Computed values

Formula; Symmetry; Theory; Result; observed
Rb₃Nb₂AsSe₁₁; Cc; r2SCAN; "lattice constant a 15.273 Å; lattice constant b 13.556 Å; lattice constant c 10.165 Å; cell angle β 99.38 degrees"; -
RhSb₃; Im3̄; HSE06+D3; calculated least direct gap 0.37 eV; -
α-Cs₃Sb₂Cl₉; P321; r²SCAN+rVV10, corrected for spin-orbit coupling; formation energy -1.7 eV per atom; -
hexagonal NbB₂; -; AM05; volume 9 Å³ per atom; -
B2 ScCu; Pm3̄m; LDA; volume 16 Å³ per atom; volume = 17.26 Å³/atom (diffraction)
gupeiite (Fe₃Si); -; HSE06+D3; bulk modulus 139 GPa; -
spinel ZnFe₂O₄; -; revPBE; highest phonon at Γ with LO-TO splitting 582 cm⁻¹; -
LuCoC₂; Amm2; rVV10; volume 12 Å³ per atom; -